DFT results

Within optB88-vdW, WC-type NbN in P$\bar{6}$m2 (fixed WN cell) is found to have a density of states at the Fermi level of 0.098 states/eV per atom. Experimentally, unstrained Cu (Fm-3m) has a band gap of 0 eV (a metal, no gap). Within DFT (PBE), Cu (under biaxial strain of +1.6% in the (001) plane, other dimensions fixed) is found to have a calculated band gap of 0.00 eV.